First-principles data

Heusler Ru2MnSn
functional: r2SCAN meta-GGA
average volume per atom: 14.9 Å^3/atom

BeSi2CN2 (Cm, monoclinic)
functional: HSE06 hybrid DFT
calculated direct gap Eg^dir: 3.72 eV
density: 3.26 g/cm^3
energy above the convex hull of competing phases: 49 meV per atom

Ra3Pb2O3 (radium lead oxide) (P4/nmm, tetragonal), (001)-oriented surface
functional: RPBE
remark: relaxed again to a volume 8% larger than its try's
hydrogen adsorption energy calculated with the RPBE functional: -0.44 eV

Mn2ZrO6 (manganese zirconium oxide) (Pbcn, orthorhombic)
functional: r2SCAN meta-GGA
largest atom-resolved magnetic moment: 2.39 Bohr magnetons
spontaneous magnetization: 0.00 T
energy gain of the FM state over the most stable alternative spin configuration: -37 meV per magnetic atom

ZnBe3Se4 (zinc beryllium selenide) (P3m1, trigonal)
functional: HSE06 hybrid DFT
calculated direct gap Eg^dir: 3.82 eV
density: 4.57 g/cm^3
energy above the convex hull of competing phases: 45 meV per atom

Zr6TaIn3C6Bi2 (Pm)
functional: r2SCAN+rVV10
elongation ratio of the Wulff shape: 1.26
Wulff shape flatness: 3.22
relative area of the most exposed facet family in the Wulff construction: 65 %
mean specific surface energy of the Wulff polyhedron: 0.88 J/m²
E_f of a 5 nm nanoparticle: -0.575 eV/atom
ECS sphericity: 0.67

Na3Ga3SiSe8 (P422)
functional: r2SCAN+rVV10
bulk modulus B: 26 GPa

Ca3La2Co6 (R-3m)
functional: DFT (PBEsol)
bulk modulus B: 54 GPa

Ra3Sn2Te6 (R-3c), interstitial H
functional: the study of a defect (r2SCAN, against HSE06's band edges, with one trapped carrier's self-interaction removed)
E_f(defect) at EF = (EV + EC)/2 for the most favorable chemical potentials: 1.38 eV

Fe6B5C (Amm2, orthorhombic)
functional: r2SCAN meta-GGA
heat of formation: -0.10 eV/atom

strontium lanthanum aluminate (SrLaAlO4) (C2/m, monoclinic), (100)-oriented surface
functional: r2SCAN meta-GGA
surface energy per unit area: 0.84 J/m²

UReB4 (uranium rhenium boride) (P2/m, monoclinic)
functional: r2SCAN meta-GGA
remark: 42% if the elements aren't told apart
relative area of the most exposed facet family in the Wulff construction: 27 %

Li8HfO6 (lithium hafnium oxide) (R-3, rhombohedral)
functional: r2SCAN meta-GGA
rigidity modulus: 74 GPa
elastic modulus (E): 180 GPa

NiAs-type magnesium telluride
functional: r2SCAN+rVV10
average volume per atom: 26.0 Å^3/atom
observed: MgTe (P63mc): volume 33.00 Å³/atom (diffraction)

La2AcBC2N (Cmcm), (201) surface
functional: r2SCAN meta-GGA
surface energy per unit area: 0.89 J/m²

Ti2Bi intermetallic (I41/acd, tetragonal)
functional: r2SCAN meta-GGA
heat of formation: -0.24 eV/atom